Calculated properties

Q: What does r²SCAN+rVV10 give for Cu4SeCl4 (space group I-4)?
A: The atomic volume is 21 Å3/atom.

Q: What does r²SCAN+rVV10 give for the cesium titanium oxide Cs₂Ti₃O₇ (space group P2₁/c, #14)?
A: The atomic volume is 20 Å3/atom.

Q: What does r2SCAN give for the sodium vanadium oxide NaVO₃ (space group Cc, #9)?
A: The atomic volume is 11 Å3/atom.
In experiments on NaVO3 (Pnma), the volume is 13.85 Å³/atom (diffraction).

Q: What does r²SCAN+rVV10 give for KPb2SbTe4 (space group C2/m)?
A: The atomic volume is 35 Å3/atom.

Q: What does r²SCAN+rVV10 give for the titanium oxide Ti₂O₃ (space group Cmcm, #63)?
A: The atomic volume is 9 Å3/atom.
When Ti2O3 (R-3c) is measured, the volume is 10.44 Å³/atom (diffraction).

Task: estimate the r2SCAN result for stishovite (SiO₂).
Answer: atomic volume 8 Å3/atom
In the lab, it shows a volume of 7.75 Å³/atom (diffraction).

Q: What does r2SCAN give for the yttrium magnesium hydride Y₃MgH₈ (space group Pm3̄m, #221)?
A: The atomic volume is 11 Å3/atom.

Q: What does r²SCAN+rVV10 give for Hg3ZrTe2Br6 (space group P-3m1)?
A: The atomic volume is 33 Å3/atom.

Task: estimate the r²SCAN+rVV10 result for the mercury zinc chloride HgZn₄Cl₆ (space group P222₁, #17).
Answer: atomic volume 24 Å3/atom

Task: estimate the r²SCAN+rVV10 result for ordered LiSrSb₀.₅P₀.₅ (space group P6̄m2, #187).
Answer: atomic volume 25 Å3/atom

Task: estimate the r2SCAN result for CaRhAsF (space group P4/nmm, #129).
Answer: atomic volume 17 Å3/atom

Task: estimate the r²SCAN+rVV10 result for CsGeIBr₂ (space group P3₁, #144).
Answer: atomic volume 38 Å3/atom

Task: estimate the r2SCAN result for BaCu₂Sn₂ intermetallic (space group I4/mmm, #139).
Answer: atomic volume 24 Å3/atom

Task: estimate the vdW-DF-cx result for demicheleite-(Br) (BiSBr) (space group Pnma, #62).
Answer: atomic volume 27 Å3/atom
In experiments on BiSBr (Pnma), the volume is 26.00 Å³/atom (diffraction).

Task: estimate the r2SCAN result for baddeleyite-type TiO₂.
Answer: atomic volume 10 Å3/atom
In experiments on it, the volume is 8.68 Å³/atom (diffraction).

Q: What does r2SCAN give for SrHg₄ intermetallic (space group Imma, #74)?
A: The atomic volume is 27 Å3/atom.

Task: estimate the r2SCAN result for ZrCoGeH (space group P4/nmm, #129).
Answer: atomic volume 12 Å3/atom

Q: What does r²SCAN+rVV10 give for Zr₂Co intermetallic (space group I4/mcm, #140)?
A: The atomic volume is 18 Å3/atom.
Experiment gives it a volume of 18.62 Å³/atom (diffraction).

Q: What does r2SCAN give for ZnSi₂O₅ (space group Cmme, #67)?
A: The atomic volume is 15 Å3/atom.

Task: estimate the r2SCAN result for Nb3Co3Sb4 (space group I-43d).
Answer: atomic volume 17 Å3/atom

Q: What does r2SCAN give for MgHgPb intermetallic (space group I4mm, #107)?
A: The atomic volume is 24 Å3/atom.

Q: What does r2SCAN give for the hafnium titanium tantalum antimonide HfTi₂Ta₂Sb (space group P4/mmm, #123)?
A: The atomic volume is 19 Å3/atom.

Task: estimate the r2SCAN result for the lanthanum thallium germanide La₃Tl₄Ge (space group I4/mcm, #140).
Answer: atomic volume 29 Å3/atom

Q: What does r²SCAN+D4 give for As3O3Br3 (space group P31m)?
A: The atomic volume is 27 Å3/atom.

Task: estimate the r2SCAN result for Li₂GeI₄ (space group Fmm2, #42).
Answer: atomic volume 32 Å3/atom

Task: estimate the r²SCAN+rVV10 result for K2I3Br (space group C2/m).
Answer: atomic volume 43 Å3/atom

Q: What does HSE06 give for the strontium gallium tin oxide SrGa₂SnO₆ (space group C2/m, #12)?
A: The atomic volume is 14 Å3/atom.

Q: What does r²SCAN+rVV10 give for Sn₃AsBr₃ (space group R3m, #160)?
A: The atomic volume is 32 Å3/atom.

Q: What does r2SCAN give for Zn₂AlSbN₄ (space group I4̄, #82)?
A: The atomic volume is 12 Å3/atom.

Task: estimate the HSE06 result for Cu2ZnB2Se5 (space group C2).
Answer: atomic volume 18 Å3/atom

Q: What does r2SCAN give for La3AgGeS7 (space group P63)?
A: The atomic volume is 23 Å3/atom.

Task: estimate the HSE06 result for cubic CoO (space group Fm3̄m, #225).
Answer: atomic volume 10 Å3/atom
When CoO (Fm-3m) is measured, the volume is 9.71 Å³/atom (diffraction).